crystal; space group; theory; remark; result; expt.
CsCoO2; Cmce; r²SCAN; -; "largest atomic moment 2.61 μB; magnetisation 0.00 T; lead of parallel spins over the best other order -173 meV per magnetic atom"; ordered moment 2.628 μB (for Co, 300 K, neutron powder diffraction)
Li2Cu5Si4O14; P-1; HSE06; -; "largest atomic moment 0.77 μB; magnetisation 0.00 T; lead of parallel spins over the best other order -4 meV per magnetic atom"; -
CrVO4-type VPO4; Cmcm; r2SCAN+U; -; "largest atomic moment 1.52 μB; magnetisation 0.00 T; lead of parallel spins over the best other order -22 meV per magnetic atom"; ordered moment 0.8 μB (for V, at 2 K, by neutron diffraction, on a powder)
Nd3CoGe2; Pnma; r²SCAN; 4f moments left out; "largest atomic moment 1.38 μB; magnetisation 0.01 T; size of the spin polarisation at Fermi level 67 %; lead of parallel spins over the best other order 12 meV per magnetic atom"; -